| Crystal | Space group | Method | Volume [Å³/atom] | measured |
|---|---|---|---|---|
| SrLuCuS3 | Cmcm, #63 | GGA-PBEsol | 20.3 | volume = 21.15 Å³/atom (298 K, diffraction) |